Calculated properties

With r2SCAN meta-GGA, we obtain for Th8CdCu3 [P422, #89] a mean atomic volume of 26.5 Å^3/atom.
With DFT (PBE), we obtain for Pb3S2Se [P-3m1, #164] a mean atomic volume of 27.9 Å^3/atom.
Calculations on diantimony trisulfide [C2/m, #12] with MACE-MPA-0+D3(BJ) (machine-learned potential) yield a mean atomic volume of 24.4 Å^3/atom. Experimentally, Sb2S3 (Pnma) has a volume of 24.33 Å³/atom (225 K, diffraction).
With DFT (PBE), we obtain for SnGeSi4O12 [C2] a mean atomic volume of 14.2 Å^3/atom.
Calculations on PbMgSeTe [R3m, #160] with PET-MAD-S 1.6 (machine-learned potential) yield a mean atomic volume of 27.8 Å^3/atom.
With optB88-vdW, we obtain for Bi2S2Se [P2/m] a mean atomic volume of 27.6 Å^3/atom.
With PET-OMat-S (machine-learned potential), we obtain for NaCl-type terbium(III) nitride a mean atomic volume of 15.1 Å^3/atom. In the lab, it shows a volume of 15.01 Å³/atom (diffraction).
With PET-OMAD-S (machine-learned potential), we obtain for YSc4N5 [I4/mmm, #139] a mean atomic volume of 11.8 Å^3/atom.
With TPSS, we obtain for PbSiGe2 [P-4m2, #115] a mean atomic volume of 26.8 Å^3/atom.
Calculations on MgSnBi2 [R3m, #160] with SevenNet-l3i5 (machine-learned potential) yield a mean atomic volume of 39.8 Å^3/atom.
Calculations on 1T-RhTe2 [P-3m1] with PET-OMAD-S (machine-learned potential) yield a mean atomic volume of 23.3 Å^3/atom. Experimentally, RhTe2 (Pa-3) has a volume of 22.27 Å³/atom (diffraction).
With WC, we obtain for rutile molybdenum(IV) oxide a mean atomic volume of 10.9 Å^3/atom. Experiment gives it a volume of 11.02 Å³/atom (diffraction).
Calculations on Sr2ZrRuO6 [I4/m, #87] with DFT (PBEsol) yield a mean atomic volume of 12.8 Å^3/atom.
Calculations on 1T-titanium(IV) selenide with r2SCAN+D3(BJ) yield a mean atomic volume of 21.8 Å^3/atom. When TiSe2 (P-3m1) is measured, the volume is 21.80 Å³/atom (diffraction).
Calculations on HfTa [R-3m, #166] with PET-MAD-S 1.6 (machine-learned potential) yield a mean atomic volume of 20.3 Å^3/atom.
Calculations on GeBiSbTe4 [R3m, #160] with rev-vdW-DF2 yield a mean atomic volume of 31.8 Å^3/atom.